First-principles data

Q: What does DFT-PBEsol give for the Mo_{W} defect in WCo2Al (P4/mmm) (1 in every 8 substituted)?
A: The density of electronic states g(E) within roughly 0.4 eV on either side of the Fermi level is 0.575 states/eV per atom.

Q: What does SG4 give for the (001) facet of PtNiZn3 (C2/c) (d_slab = 6.4 Å) (remark: doubtful: it includes the strain energy of another functional's geometry)?
A: The specific surface energy is 1.5 J/m².

Q: What does DFT (LDA) give for V3B2 (P4/mbm)?
A: The density of electronic states g(E) within roughly 0.4 eV on either side of the Fermi level is 0.412 states/eV per atom.

Task: estimate the r2SCAN+SOC result for the (110) facet of TaW (Fd-3m) (d_slab = 4.5 Å).
Answer: E_vac − EF 4.6 eV

Task: estimate the r2SCAN+D3(BJ) result for YInSe3 (Cm).
Answer: mean atomic volume 29 Å3/atom

Task: estimate the DFT (r2SCAN) result for the (10-11) surface of Ca4Pt3 (R-3m) (8.3 Å film).
Answer: ⟨dNN⟩ 2.826 Å, film thickness measured between the outermost atomic centers 7.277 Å and minimum nearest-neighbour distance 2.742 Å

Q: What does MS-B86bl give for Ga substituting for B in NiB (C2/c) (1 in 16) (remark: doubtful: it includes the strain energy of another functional's geometry)?
A: The substitution energy is 1.8 eV.

Q: What does DFT (r2SCAN) give for the V_{Cs}^0 defect in vacancy-ordered double perovskite Cs2TeBr6 (36 atoms per supercell)?
A: The average outward displacement of the defect's nearest neighbors is 0.041 Å and the largest displacement magnitude among host-lattice atoms is 0.056 Å.

Task: estimate the DFT (r2SCAN) result for a neutral N interstitial in RhPt4Al5 (P4/m) (30-atom cell).
Answer: largest displacement magnitude among host-lattice atoms 0.491 Å

Task: estimate the hybrid DFT (HSE06) result for the (110) facet of ZnAl (P4/mmm) (d_slab = 7.9 Å).
Answer: calculated E_gap 0.0 eV

Task: estimate the PBEsol+SOC result for the V_{Se}^0 defect in NpAsSe (P4/nmm) (24 atoms per supercell).
Answer: density of electronic states g(E) within roughly 0.4 eV on either side of the Fermi level 1.773 states/eV per atom, net spin magnetisation per cell 27.06 Bohr magnetons, maximum spin magnetic moment on a single atom 3.332 Bohr magnetons and largest orbital moment magnitude on any atom 3.085 Bohr magnetons

Q: What does optPBE-vdW give for ZrTa4C5 (I4/mmm)?
A: The density of electronic states g(E) within roughly 0.2 eV on either side of the Fermi level is 0.308 states/eV per atom.

Task: estimate the DFT-PBEsol result for Ga2Si2O7 (C2/m).
Answer: mh* (harmonic average over directions) 1.537 mₑ, shear modulus (VRH average) 60.71 GPa, aggregate Young's modulus Y (VRH) 164.2 GPa, frequency of the highest optical mode at Γ in the computed cell 1197 cm-1, Hill-averaged Poisson ratio 0.352 and longitudinal sound velocity vl (polycrystalline) 7.726 km s⁻¹

Q: What does PBEsol+DMFT give for the Mn_{Al} defect in Pt2CuAl (P4/mmm) (1 in every 8 substituted)?
A: The max. long-lived d moment (PM state) is 3.999 Bohr magnetons and the largest instantaneous d-shell magnetic moment is 4.091 Bohr magnetons.

Task: estimate the DFT (r2SCAN) result for Ti5NbIr6 (Immm).
Answer: calculated E_gap 0.0 eV

Task: estimate the DFT-PBEsol result for Y substituting for Mg in MgO2 (Pa-3) (1 in 16).
Answer: net spin magnetisation per cell 1 Bohr magnetons and maximum spin magnetic moment on a single atom 0.068 Bohr magnetons

Task: estimate the HISS result for Ta4Ru (C2/m).
Answer: density of electronic states g(E) within roughly 0.4 eV on either side of the Fermi level 0.521 states/eV per atom

Task: estimate the DFT (r2SCAN) result for ZrNi4Cu (F-43m).
Answer: unit cell dimension a 6.664 Å

Q: What does SevenNet-0 (machine-learned potential) give for Ir2Ni2Cu2AlGa5 (I4mm) (remark: doubtful: it relaxed to a cell whose proportions differ from the given one's by over 8%)?
A: The frequency of the highest optical mode at Γ in the computed cell is 301.2 cm-1 and the formation energy referenced to the P4mm phases of IrNiCuAl3 and IrNiCuGa3 is 16.71 meV atom⁻¹.

Task: estimate the DFT (r2SCAN) result for the Ta_{Nb}^0 defect (site 2 of 3) in ordered Ta0.25Nb0.75P (Cm) (relative to the pure elements, supercell of 24 atoms).
Answer: ΔEf 0.2 eV

Q: What does DFT (r2SCAN) give for the (110) facet of ordered Zr0.8Ti0.2N (I4/m) (d_slab = 10.0 Å)?
A: The specific surface energy is 2.3 J/m².

In the lab, NaAsS2 (P21/c) shows a volume of 23.13 Å³/atom (diffraction).
Task: estimate the DFT-PBEsol result for NaAsS2 (C2/c).
Answer: mean atomic volume 22 Å3/atom

Q: What does HSEsol give for a neutral Ru vacancy in TiNbWRu (Pmmm) (32-atom cell)?
A: The density of electronic states g(E) within roughly 0.4 eV on either side of the Fermi level is 0.607 states/eV per atom.

Q: What does DFT (r2SCAN) give for the (110) facet of LiZrRhSn (F-43m) (d_slab = 9.0 Å)?
A: The E_vac − E_VBM is 3.1 eV.